Computed values

- MgZn3O4 in Pmn21: HSE06 hybrid DFT calculated bandgap energy 3.19 eV; vs experimental value: Mg0.25Zn0.75O (alloy, wurtzite, P63mc): band gap = 3.8 eV (film, 300 K, optical absorption)
- SnHgNa₂Se₄ in I-4, tetragonal: HSE06 hybrid DFT calculated bandgap energy 1.93 eV
- SnIn₂ZnO₆ in Ibca, orthorhombic: r2SCANh calculated bandgap energy 2.46 eV
- Al₂GeS in I-42d, tetragonal: r2SCANh calculated bandgap energy 1.92 eV